Simulation summary

According to r2SCAN+D3(BJ)-ATM, Pd7Ga3 (C2/m) (-1% biaxial strain in the (001) plane) has an electronic density of states near the Fermi level (within about 0.2 eV) of 0.269 states/eV per atom.
At the DFT-PBEsol level, monoclinic In5PAs4 (Cm, No. 8) (-4.5% biaxial strain in the (001) plane, other dimensions held) shows an energy difference ΔE with respect to the unstrained lattice of 51.82 meV per atom and a mean in-plane stress (negative in compression) of -7.324 GPa.
At the MACE-MPA-0 (machine-learned potential) level, orthorhombic molybdenum iron boride MoFe2B4 (Immm, No. 71) (-0.75% uniaxial strain along [001]) shows an energy difference ΔE with respect to the unstrained lattice of 0.722 meV per atom and an axial stress under uniaxial loading (tensile positive) of -3.779 GPa.
According to DFT-PBE, tetragonal terbium platinum nickel silicide TbPtNiSi2 (P4/nmm, No. 129) has an atomic volume of 15.9 Å³/atom.
According to PET-MAD-S 1.6 (machine-learned potential), PtNiGeSi (P21/m) (+1.5% uniaxial strain along [010]) has an atomic volume of 14.3 Å³/atom.
According to DFT-PBEsol, GaAlO3 (Cm) (+3% uniaxial strain along [001], other dimensions held) has a theoretical smallest direct gap of 3.070 eV. Experiment gives GaAlO3 (alloy, R-3c) a band gap of 6.45 eV (film, XPS energy-loss onset).
According to r2SCAN+rVV10, rhombohedral PbSiP2 (R3m, No. 160) (-1.6% biaxial strain in the (0001) plane) has a theoretical electronic band gap of 0.00 eV.
At the GLLB-SC level, Mg2CdHgTe4 (Cm) (+2% biaxial strain in the (010) plane, other dimensions held) shows a hole effective mass (harmonic mean over directions) of 0.302 m₀.
According to hybrid DFT (HSE06), an atomically thin sheet of tin platinum selenide SnPt2Se6 (on the lattice of SnPt2S6) has a VBM depth below vacuum of 5.67 eV.
According to DFT (LDA), hexagonal NbMoW2S4Se4 (P-6m2, No. 187) has a formation energy of -0.88 eV per atom.
According to DFT-PBE, tetragonal strontium titanium hafnium oxide Sr2TiHfO6 (P4/mmm, No. 123) has an atomic volume of 13.3 Å³/atom.
At the DFT (r2SCAN) level, Sr2ZrRuO6 (P4/mmm) (remark: not the ground state) shows an atomic volume of 13.3 Å³/atom.
According to PBEsol+U, BaTiO3 (Amm2) (remark: doubtful) has a hole effective mass (harmonic mean over directions) of 1.179 m₀.
According to DFT-PBEsol, orthorhombic copper indium fluoride CuInF4 (Cmmm, No. 65) has a net magnetic moment μ of 0.03 μ_B/atom.
At the DFT-PBE level, transjordanite (Ni2P) (remark: doubtful: it includes the strain energy of another functional's geometry) shows a formation energy of -0.46 eV per atom. Measurements on Ni2P (P-62m) find a formation enthalpy of -44 kcal/mol (298 K).
According to rigid-ion Morse (force field), rhombohedral calcium zinc oxide CaZnO2 (R3m, No. 160) has an elastic stiffness coefficient c11 of 111.8 GPa, an elastic stiffness coefficient c12 of 70.13 GPa, an elastic stiffness coefficient c13 of 74.62 GPa, an elastic stiffness coefficient c33 of 203.6 GPa and an elastic stiffness coefficient c44 of -4.40 GPa.
According to r2SCAN0, monoclinic gallium aluminum antimonide GaAl2Sb3 (Cm, No. 8) (Imm2 order) has a theoretical electronic band gap of 2.35 eV.
According to DFT-PBEsol, zinc-blende CdS (F-43m, No. 216) (-3% biaxial strain in the (001) plane) has an atomic volume of 24.1 Å³/atom. In the lab, unstrained CdS (F-43m) shows a volume of 24.81 Å³/atom (diffraction).
At the PBE+D3(BJ) level, hexagonal indium gallium selenide InGaSe2 (P-6m2, No. 187) shows a unit-cell edge length a of 3.900 Å, a c of 16.23 Å, a mass density of 5.320 g/cm3 and a ⟨dNN⟩ of 2.557 Å.
According to rev-vdW-DF2, an atomically thin sheet of NbMoS3Se (-0.75% uniaxial strain along a shortest lattice vector) has an electronic density of states near the Fermi level (within about 0.2 eV) of 0.486 states/eV per atom.
According to DFT-PBE, SiSn (R-3m) (+1% biaxial strain in the (11-20) plane) (remark: without LO-TO splitting) has a highest Γ-point phonon frequency of 424 cm^-1.
At the MACE-MPA-0 (machine-learned potential) level, monoclinic zinc tin oxide ZnSnO2 (Pm, No. 6) shows a formation energy of -1.28 eV per atom.
At the DFT-PBEsol level, Ba2CaWO6 (Fm-3m) (-1.6% biaxial strain in the (001) plane) shows a mass density of 6.854 g/cm3, a ⟨dNN⟩ of 2.150 Å, a minimum first-shell distance around Ca of 2.214 Å, a longest Ca–neighbour distance in the first coordination sphere of 2.291 Å and a (001) out-of-plane strain of 0.859 %.
According to DFT (r2SCAN), orthorhombic Ti-Al compound Ti3Al5 (Pmmm, No. 47) (+1.5% biaxial strain in the (001) plane) has a longest Ti–neighbour distance in the first coordination sphere of 2.937 Å and a (001) out-of-plane strain of -1.022 %.
According to PBE0@PBE, Tl2TeCl6 (Fm-3m) (+2% uniaxial strain along [001], other dimensions held) has a theoretical smallest direct gap of 4.040 eV.
At the SevenNet-0 (machine-learned potential) level, hexagonal tantalum vanadium nitride TaVN2 (P-6, No. 174) (-0.75% uniaxial strain along [0001]) shows an energy difference ΔE with respect to the unstrained lattice of 0.591 meV per atom and an axial stress under uniaxial loading (tensile positive) of -2.448 GPa.
According to MEAM (force field), bcc Fe (Im-3m) has a Hill-averaged shear modulus GH of 86.20 GPa, an E_VRH of 221.9 GPa, an elastic stiffness coefficient c11 of 242.3 GPa, an elastic stiffness coefficient c12 of 139.0 GPa, an elastic stiffness coefficient c44 of 121.5 GPa and a Hill-averaged Poisson ratio of 0.287. In experiments on Fe (Im-3m), the shear modulus is 82 GPa (α, 293 K), the Young's modulus is 210 GPa (welded), the C11 is 228 GPa (single crystal, 298 K, adiabatic), the C12 is 140 GPa (α, 298 K), the C44 is 116 GPa (α, 298 K) and the Poisson's ratio is 0.29 (α, 298 K).
At the DFT (r2SCAN) level, monoclinic Nb-W-Mo compound Nb4W3Mo (Pm, No. 6) (-4.5% biaxial strain in the (001) plane) shows an electronic density of states near the Fermi level (within about 0.2 eV) of 0.548 states/eV per atom, an energy difference ΔE with respect to the unstrained lattice of 66.23 meV per atom and a mean in-plane stress (negative in compression) of -15.60 GPa.
According to PET-OMAD-S (machine-learned potential), HfTiC2 (C2/m) has an atomic volume of 11.1 Å³/atom.
According to rev-vdW-DF2, tetragonal PbTiO3 has an elastic stiffness coefficient c44 of 58.13 GPa, a Hill-averaged Poisson ratio of 0.253, a longitudinal wave velocity of the polycrystalline aggregate of 4.283 km s⁻¹, an aggregate shear-wave velocity VS of 2.465 km s⁻¹ and a Debye temperature derived from elastic moduli of 348.3 K. In experiments on PbTiO3 (P4mm), the C44 is 65.1 GPa (Brillouin scattering), the Poisson's ratio is 0.2 (perovskite, ceramic, approximate) and the Debye temperature is 337 K (polycrystal, calorimetric, specific heat).
According to PBE+U, orthorhombic Na2Fe2Ge2O7 (Ama2, No. 40) has a net magnetic moment μ of 0.00 μ_B/atom.
According to GW (G0W0 from PBE), 1T-SnSe2 (+0.5% uniaxial strain along [11-20]) has a theoretical smallest direct gap of 1.265 eV. Experiment gives unstrained SnSe2 (P-3m1) a smallest direct gap of 1.62 eV (optical measurement).